Computed values

SevenNet-0+D3(BJ) (machine-learned potential) run on MgCdSn2O6 (R3, No. 146) finished: Voigt–Reuss–Hill shear modulus = 54.19 GPa, E_Hill = 144.2 GPa, elastic stiffness c11 = 254.2 GPa, elastic stiffness c12 = 129.7 GPa, elastic stiffness c13 = 91.58 GPa, elastic stiffness c33 = 175.3 GPa
TPSS run on B27 titanium monosilicide finished: density of states N(E) averaged over approximately EF ± 0.2 eV = 0.297 states/eV per atom
PBE0@PBE run on Y3CdAlS7 (P6_3, No. 173), under biaxial strain of +1.5% in the (0001) plane finished: calculated energy gap = 4.1 eV
PBE+D3(BJ) run on In4Se3S (P3m1, No. 156), ordered P3m1 structure with 17% unlike-atom pairs finished: lattice parameter a = 3.987 angstrom, c lattice constant = 16.42 angstrom, ρ = 5.350 g cm⁻³, ⟨dNN⟩ = 2.624 angstrom
LDA run on AIS (R-3m, No. 166) finished: total-energy difference E − E_I-42d = -6.74 meV per atom
PBE+D3(BJ) run on MoVS2Se2 (P3m1), -2.4% biaxial strain in the (0001) plane finished: ε⊥ (normal to the (0001) plane) = 1.111 %
PBE run on GeSiN2O (P2_1, No. 4), under biaxial strain of +2.4% in the (001) plane (remark: doubtful) finished: mh* (harmonic average over directions) = 5.464 m_e
rev-vdW-DF2 run on ZrOS (P3m1) finished: min. optical phonon freq. at Γ (imag. as negative) = 205.3 cm-1
GFN1-xTB (tight binding) run on boron arsenide (P6_3/mmc, No. 194), under biaxial strain of -1.5% in the (0001) plane (remark: without LO-TO splitting) finished: ω_max(Γ) = 929 cm-1 [expt.: unstrained BAs (zinc blende, F-43m): highest zone-centre phonon = 698 cm⁻¹ (single crystal, 294 K, Raman spectroscopy)]
SCAN run on antiperovskite Mn3AlN finished: calculated energy gap = 0.0 eV [expt.: band gap = 0 eV (a metal, no gap)]
HSE06 run on TiBiFe2O6 (R3, No. 146) (remark: not the ground state) finished: net magnetic moment μ = 0.9 μ_B/atom
MACE-MPA-0+D3(BJ) (machine-learned potential) run on ZnSiO3 (Ibam), -1.5% biaxial strain in the (001) plane (remark: doubtful: it relaxed to a cell whose proportions differ from the given one's by over 8%) finished: mean biaxial stress (tension positive) = -1.688 GPa
PBE+D3(BJ) run on WMoS2Se2 (P-6m2, No. 187), [1-100] axis strained by +1.5%, remaining dimensions unchanged (remark: doubtful) finished: static k value = 13
LDA run on B2NP (P-6m2) finished: min. optical phonon freq. at Γ (imag. as negative) = -214.7 cm-1
PBEsol run on GaAl3AsSb3 (Cm, No. 8), under biaxial strain of -2% in the (100) plane finished: longest Al bond length in the first coordination shell = 2.668 angstrom, ε⊥ (normal to the (100) plane) = 1.124 %
GW (G0W0 from PBE) run on rocksalt lead(II) sulfide, under biaxial strain of -1% in the (001) plane finished: calculated lowest direct bandgap = 0.757 eV [expt.: unstrained PbS (rocksalt, Fm-3m): smallest direct gap = 0.41 eV (300 K)]